Formula, Space group, Case, experiment, Functional, Bulk elastic modulus [GPa]
tetragonal WOCl4 (tungsten oxytetrachloride), No. 79, -, -, optB88-vdW, 18
HfCr3Al2C2, P3m1, -, -, SevenNet-l3i5 (machine-learned potential), 165
orthorhombic LaLu2O4, No. 63, -, -, r²SCAN, 157
tetragonal Pb4SnSeTe4, No. 139, -, -, SevenNet-l3i5 (machine-learned potential), 39
tetragonal Cs2MnF4 (cesium tetrafluoromanganate(II)), No. 139, -, -, N12, 33
TaNbSi2, R-3m, -, -, PET-MAD-S 1.6 (machine-learned potential), 154
tetragonal W3Si2, No. 127, -, -, SG4, 270
antifluorite Li2Se, Fm-3m, -, -, optB88-vdW, 35
Mg2SnTe3, P-3m1, -, -, GGA-PBEsol, 48
monoclinic NaGaHfTe4, No. 8, -, -, SevenNet-0 (machine-learned potential), 22
orthorhombic TaV2Ni6Hg3, No. 65, -, -, HSE, 160
orthorhombic Ti2CrCN2, No. 42, -, -, PET-OMat-S (machine-learned potential), 239
cubic TiRhCoCu, No. 216, -, -, GGA-PBEsol, 210
tetragonal TaMnPt6, No. 123, -, -, rVV10, 223
Hf3ZrC3N, Amm2, -, -, PET-MAD-S 1.6 (machine-learned potential), 219
tetragonal Pb2Sn2SSe3, No. 99, -, -, PET-OMAD-S (machine-learned potential), 47
rhombohedral Sc8Ge4TeSe3, No. 166, -, -, r²SCAN, 77
tetragonal La2Zn5In3, No. 115, -, -, PET-OMat-S (machine-learned potential), 59
hexagonal La2PtBi2, No. 194, -, -, SevenNet-l3i5 (machine-learned potential), 66
tetragonal LiZn2GaO4, No. 121, -, -, GGA-PBEsol, 117
orthorhombic In4PSb3, No. 23, -, -, PET-OMat-S (machine-learned potential), 51
tetragonal Ag7Cu, No. 139, -, -, GGA-PBEsol, 123
3R-niobium disulfide, -, -, "bulk modulus 57 GPa (3-layer polytype, powder X-ray diffraction in a diamond anvil cell to 14 GPa)", DFT-LDA, 59
tetragonal Mn3Co, No. 115, -, -, MACE-MPA-0 (machine-learned potential), 134
Cd2Pb4I11Br, Pm, on the lattice of Sr2Pb4I11Br, -, rVV10, 11
orthorhombic Y3In2N5, No. 71, -, -, SevenNet-0 (machine-learned potential), 158
orthorhombic FeZn5, No. 65, -, -, PET-OMat-S (machine-learned potential), 96
Mo3Rh4Ir, Cmm2, -, -, GGA-PBEsol, 301
trigonal Nb10Pb7, No. 162, -, -, HSE, 118
Hf2Ti2N, Cmmm, -, -, GGA-PBEsol, 151
hexagonal Ti2AlO, No. 194, -, -, MACE-MPA-0 (machine-learned potential), 167
monoclinic Pt3Au8, No. 12, -, -, EAM (force field), 188